First-principles data

| formula | space group | case | functional | remark | result | observed |
|---|---|---|---|---|---|---|
| MoSeS | - | sheet | GFN1-xTB (tight binding) | doubtful: the cell and its end members may not have kept one structure | mixing enthalpy ΔH_mix with respect to MoSe2 and MoS2 in the same 2D structure -12.24 meV/atom | - |
| BaSi2 | P6/mmm | neutral Ba vacancy, 36-atom cell | PBEsol | - | average outward displacement of the defect's nearest neighbors 0.014 angstrom; largest host-atom relaxation distance 0.058 angstrom | - |
| AsP | P2_1, No. 4 | - | LDA | - | computed VBM–CBM gap 0.0 eV | P0.5As0.5 (alloy, Cmce): band gap 0.26 eV (absorption edge from polarised infrared reflection) |
| Al8CoPtRh4Ru2 | I4mm, No. 107 | - | PBEsol | - | magnetic moment 0.0 μB/atom | - |